Q: What does r2SCAN+rVV10 give for CsHgScSe3 in Cmcm, #63?
A: The theoretical Eg (direct) is 1.74 eV and the theoretical Eg^SOC is 1.67 eV.

Q: What does DFT-HSE06 give for CsBaSb in P63/mmc, #194?
A: The theoretical Eg (direct) is 1.21 eV, the theoretical Eg^SOC is 0.95 eV and the theoretical direct gap Eg,dir with spin-orbit coupling included is 1.15 eV.

Q: What does DFT-HSE06 give for paulmooreite (Pb2As2O5)?
A: The theoretical Eg (direct) is 4.00 eV, the theoretical Eg^SOC is 3.71 eV and the theoretical direct gap Eg,dir with spin-orbit coupling included is 3.74 eV.

Q: What does DFT-HSE06 give for vacancy-ordered double perovskite Cs2SnBr6 in Fm-3m?
A: The theoretical Eg (direct) is 2.36 eV, the theoretical Eg^SOC is 2.25 eV and the theoretical direct gap Eg,dir with spin-orbit coupling included is 2.25 eV.

Task: estimate the DFT-HSE06 result for CaB4S7 in Pmn21, #31.
Answer: theoretical Eg (direct) 3.82 eV and theoretical Eg^SOC 3.76 eV

Q: What does r2SCAN+rVV10 give for AgPuBr5 in C2/c, #15?
A: The theoretical Eg (direct) is 0.48 eV and the theoretical Eg^SOC is 0.54 eV.

Q: What does DFT-HSE06 give for MgCdCr4Se8 in F-43m?
A: The theoretical Eg (direct) is 1.93 eV.

Task: estimate the DFT-HSE06 result for CoCrO4·H2O in C2/c, #15.
Answer: theoretical Eg (direct) 2.97 eV

Task: estimate the DFT-HSE06 result for PbSe2 in Pnnm.
Answer: theoretical Eg (direct) 1.09 eV, theoretical Eg^SOC 0.28 eV and theoretical direct gap Eg,dir with spin-orbit coupling included 0.43 eV

Q: What does DFT-r2SCAN give for Sr5NpN5 in C2, #5?
A: The theoretical Eg (direct) is 1.18 eV and the theoretical Eg^SOC is 1.10 eV.

Task: estimate the r2SCAN+U result for CoTiF6 in R-3, #148.
Answer: theoretical Eg (direct) 3.06 eV

Task: estimate the DFT-HSE06 result for SbSI in Pnma.
Answer: theoretical Eg (direct) 2.27 eV, theoretical Eg^SOC 1.85 eV and theoretical direct gap Eg,dir with spin-orbit coupling included 2.04 eV
Measurements on it find a smallest direct gap of 1.88 eV (paraelectric, along c, 298 K, E parallel to c, absorption edge) and a band gap of 1.89 eV (paraelectric orthorhombic Pnma, single crystal, 300 K, optical absorption spectroscopy).

Task: estimate the DFT-r2SCAN result for LuBiV2O8 in I-4m2, #119.
Answer: theoretical Eg (direct) 3.26 eV and theoretical Eg^SOC 2.90 eV

Q: What does DFT-HSE06 give for TlCrGeTe3 in P21/m, #11?
A: The theoretical Eg (direct) is 0.56 eV.

Task: estimate the DFT-HSE06 result for BiPCl in C2/m, #12.
Answer: theoretical Eg (direct) 1.23 eV, theoretical Eg^SOC 0.33 eV and theoretical direct gap Eg,dir with spin-orbit coupling included 1.11 eV

Q: What does DFT-r2SCAN give for ordered Cs0.5Rb0.5TcO4 in R-3m, #166?
A: The theoretical Eg (direct) is 4.15 eV.